DFT results

With DFT-r2SCAN, we obtain for Mn5Rh4Au4Sn (P4/nmm) a largest atomic moment of 4.07 μB, a magnetisation of 0.26 T, a size of the spin polarisation at Fermi level of 12 % and a lead of parallel spins over the best other order of -9 meV per magnetic atom.

Calculations on Ba$_6$Mg$_{19}$In$_4$ intermetallic (P1) with DFT-r2SCAN yield a largest atomic moment of 0.03 μB, a magnetisation of 0.01 T and a size of the spin polarisation at Fermi level of 1 %.

With r2SCAN+U+rVV10, we obtain for Ti4Ge7MoF32 (P1) (remark: the magnetic order is undecided) a largest atomic moment of 2.25 μB, a magnetisation of 0.07 T and a lead of parallel spins over the best other order of 0.0 meV per magnetic atom.

Calculations on Np2P2H (Ibam) with DFT-r2SCAN yield a largest atomic moment of 3.04 μB, a magnetisation of 0.87 T, a size of the spin polarisation at Fermi level of 95 % and a lead of parallel spins over the best other order of 32 meV per magnetic atom.

With DFT-HSE06, we obtain for the gallium titanium fluoride GaTiF$_6$ (P$\bar{1}$) (remark: the magnetic order is undecided) a largest atomic moment of 0.72 μB, a magnetisation of 0.11 T and a lead of parallel spins over the best other order of 0.0 meV per magnetic atom.

With DFT-r2SCAN, we obtain for CuLi$_2$GeS$_4$ (I$\bar{4}$2m) (remark: the magnetic order is undecided) a largest atomic moment of 0.40 μB, a magnetisation of 0.07 T and a lead of parallel spins over the best other order of 2 meV per magnetic atom.

Calculations on LaPrNi8Ru2 (Pmmm) with DFT-r2SCAN (remark: 4f moments left out) yield a largest atomic moment of 1.11 μB, a magnetisation of 0.41 T, a size of the spin polarisation at Fermi level of 41 % and a lead of parallel spins over the best other order of 37 meV per magnetic atom.

Calculations on copper(II) metavanadate (CuV$_2$O$_6$) (Pbcn) with DFT-r2SCAN yield a largest atomic moment of 0.67 μB, a magnetisation of 0.00 T and a lead of parallel spins over the best other order of -1 meV per magnetic atom. Experiment gives CuV2O6 (triclinic, P-1) an ordered moment of 0.7 μB (for Cu, 0 K, powder neutron diffraction with NMR extrapolation).